formula & symmetry & system & theory & remark & result & experimental value \\
\hline
B2 CoFe & Pm-3m & - & AM05 & - & volume per atom 10.9 Å³ per atom & volume 11.66 Å³/atom (diffraction) \\
alpha-molybdenum disilicide & I4/mmm & +0.75% equibiaxial strain in (110) & DFT (PBE) & - & mean density of states in a window of roughly ±0.2 eV centred on EF 0.090 states/eV per atom; energy relative to the unstrained structure 2.359 meV atom⁻¹; avg. in-plane stress (+ = tension) 3.774 GPa & - \\
tantalum(V) oxide & Cm & - & MACE-MPA-0 (machine-learned potential) & - & E_form -2.97 eV per atom & Ta2O5 (β): formation enthalpy -489 kcal/mol, or -3.029 eV/atom (powder, 298.15 K, combustion bomb calorimetry) \\
MgSnH3 & Cmcm & - & DFT (PBEsol) & - & volume per atom 12.0 Å³ per atom & - \\
HfSn3O8 & P2 & - & DFT (PBE) & - & average distance from the Sn site to its 6 nearest neighbors 2.101 Å & - \\
ordered Sn0.5Ge0.5O2 & P2/c & +1% equibiaxial strain in (001) & rigid-ion Morse (force field) & - & energy relative to the unstrained structure 2.738 meV atom⁻¹; avg. in-plane stress (+ = tension) 4.092 GPa & - \\
B1 lithium hydride & - & +3% strain along the [110] axis, no transverse cell relaxation & HSE06@PBE & - & computed bandgap energy 3.85 eV & - \\
ordered Sn0.5Ge0.5N & Ima2 & -2.25% equibiaxial strain in (001) & DFT (PBEsol) & - & directionally averaged hole effective mass (harmonic mean) 0.565 m0; energy relative to the unstrained structure 11.45 meV atom⁻¹; avg. in-plane stress (+ = tension) -5.959 GPa & - \\
ordered W0.25Mo0.75N & P-3m1 & -2.25% strain along the [0001] axis, no transverse cell relaxation & DFT (PBEsol) & - & computed bandgap energy 0.00 eV & - \\
TiNb3Li4 & Im-3m & ε_biax = -3% in the (111) plane, all other strains zero & MACE-MPA-0 (machine-learned potential) & without LO-TO splitting & highest-frequency Γ mode without LO–TO splitting 502 cm-1 & - \\
Pb7S5Te2 & C2/m & - & DFT (PBEsol) & - & min. S–1NN distance 2.916 Å; d_max from S to its first coordination shell 3.076 Å & - \\
SnGeSi4 & C222 & - & DFT (PBEsol) & - & volume per atom 22.6 Å³ per atom & - \\
Cd2AsI & P3m1 & - & DFT (PBE) & without LO-TO splitting & highest-frequency Γ mode without LO–TO splitting 201 cm-1 & - \\
Au2CuSn3 & C2/m & -2% uniaxial strain parallel to [010] & DFT (PBEsol) & - & d_max from Cu to its first coordination shell 2.745 Å; average transverse strain 0.817 % & - \\
LaTaCl8 & P2 & - & PBE+D3(BJ) & doubtful & directionally averaged hole effective mass (harmonic mean) 4.445 m0 & - \\
Ir2Au2Ga3Al3 & Pm & -1.6% uniaxial strain along [001] & DFT (LDA) & - & d_max from Au to its first coordination shell 3.084 Å; average transverse strain 0.487 % & - \\
Pt2Al3 & P-3m1 & under 5 GPa pressure & WC & - & volume per atom 15.7 Å³ per atom & - \\
wurtzite AlSb & P63mc & -0.5% biaxial strain in the (11-20) plane & AM05 & - & computed bandgap energy 0.95 eV & unstrained AlSb (zincblende, F-43m): band gap 1.58 eV (300 K) \\
InGaN2 & Cm & -0.5% uniaxial strain along [010] & SevenNet-l3i5 (machine-learned potential) & - & volume per atom 13.8 Å³ per atom & - \\
indium monoselenide & - & 2D sheet, in-plane uniaxial ε = +0.8%, ⊥ shortest lattice translation & HSE06@PBE & - & electron affinity χ 4.39 eV & - \\
NiAgCu4Al2 & R3m & +1.6% strain along the [11-20] axis, no transverse cell relaxation & DFT (PBE) & - & mean density of states in a window of roughly ±0.2 eV centred on EF 0.318 states/eV per atom; energy relative to the unstrained structure 2.532 meV atom⁻¹; uniaxial normal stress (compression negative) 3.706 GPa & - \\
ordered Mo0.75W0.25O2 & P2/m & - & DFT (PBEsol) & - & mean density of states in a window of roughly ±0.4 eV centred on EF 0.349 states/eV per atom & - \\
thallous iodide & - & 2D sheet & DFT (PBEsol) & - & lattice parameter a 4.839 Å; average distance from each atom to its closest neighbor 3.237 Å; thickness excluding van der Waals radii 3.391 Å & - \\
cadmium(II) sulfide & P63mc & constrained to the CdSe lattice & PW91 & - & computed lowest direct band-gap energy E_dir 0.766 eV & unstrained CdS (greenockite, P63mc): band gap 2.4 eV \\
ScInO3 & R-3 & +1% equibiaxial strain in (0001) & DFT (PBEsol) & - & energy relative to the unstrained structure 2.459 meV atom⁻¹; avg. in-plane stress (+ = tension) 3.247 GPa & - \\
In7GaTeSe7 & P3m1 & - & PBE+D3(BJ) & - & E_form -0.44 eV per atom & - \\
K4CdP2 & R-3m & +0.8% uniaxial strain parallel to [11-20] & DFT (PBEsol) & doubtful & directionally averaged hole effective mass (harmonic mean) 2.211 m0 & - \\
InGaSeTe & P3m1 & - & PET-MAD-S 1.6 (machine-learned potential) & - & volume per atom 31.8 Å³ per atom & - \\
ScMn2Sb2 & P-3m1 & - & MACE-MPA-0 (machine-learned potential) & - & volume per atom 22.1 Å³ per atom & - \\
iron monoboride & Pnma & +0.5% uniaxial strain parallel to [001] & DFT (PBEsol) & - & d_max from Fe to its first coordination shell 2.132 Å; average transverse strain -0.155 % & - \\
Cd3Hg3Zn2Se8 & Cmm2 & +0.8% equibiaxial strain in (001) & hybrid DFT (HSE06) & - & computed bandgap energy 1.05 eV & - \\
Y2Sc5AlN8 & C222 & - & DFT (r2SCAN) & - & crystal density 4.686 g/cm³; average distance from each atom to its closest neighbor 2.235 Å; lattice parameter a 6.492 Å; b-axis length 9.101 Å; lattice parameter c 6.496 Å; average distance from the Al site to its 6 nearest neighbors 2.235 Å & - \\